Calculated properties

When Zr₄PtZn (space group C2/m) (+3% uniaxial strain along [100]) is calculated with DFT (PBEsol), the density of states within about 0.2 eV of the Fermi energy is 0.710 states/eV per atom, the strain energy is 3.340 meV atom⁻¹ and the uniaxial stress (tension positive) is 1.853 GPa.
We ran revPBE on PbSi₂CGe₂ (space group P3m1) and found that its density of states within about 0.2 eV of the Fermi energy is 0.072 states/eV per atom.
When ordered W₀.₅Mo₀.₅O₃ (space group P4/mmm) (at 5 GPa) is calculated with DFT (LDA), the density of states within about 0.2 eV of the Fermi energy is 0.082 states/eV per atom.
We ran DFT (PBE) on CoRh (space group P6̄m2) (on the lattice of CoFe) and found that its density of states within about 0.2 eV of the Fermi energy is 1.435 states/eV per atom, its average vF is 3.115 10⁵ m/s and its spin polarization around the Fermi energy is 26.42 %.
We ran DFT (r2SCAN) on CsMn2P2 (space group I4/mmm) (remark: doubtful: the run may have ended in a false, metastable or unconverged electronic or spin state) and found that its density of states within about 0.2 eV of the Fermi energy is 0.576 states/eV per atom, its spin polarization around the Fermi energy is -21.75 % and its max. atomic spin moment ms is 2.183 μB. Experimentally, CsMn2P2 (I4/mmm) has an ordered moment of 2.94 μB (for Mn, 3.5 K, neutron powder diffraction).
We ran DFT (PBE) on NbMo (space group R3̄m) and found that its density of states within about 0.2 eV of the Fermi energy is 0.897 states/eV per atom.
When TiTaCoAl₃ (space group Amm2) (+2.25% biaxial strain in the (010) plane) is calculated with DFT (LDA), the density of states within about 0.2 eV of the Fermi energy is 0.465 states/eV per atom, the strain energy is 8.676 meV atom⁻¹ and the average of the two in-plane principal stresses (tension taken as positive) is 4.216 GPa.
When ScLuTi2O6 (space group P-3m1) (+0.8% biaxial strain in the (10-10) plane) is calculated with DFT (PBE), the density of states within about 0.2 eV of the Fermi energy is 0.463 states/eV per atom, the spin polarization around the Fermi energy is 58.43 %, the max. atomic spin moment ms is 0.459 μB, the strain energy is 1.251 meV atom⁻¹ and the average of the two in-plane principal stresses (tension taken as positive) is 2.216 GPa.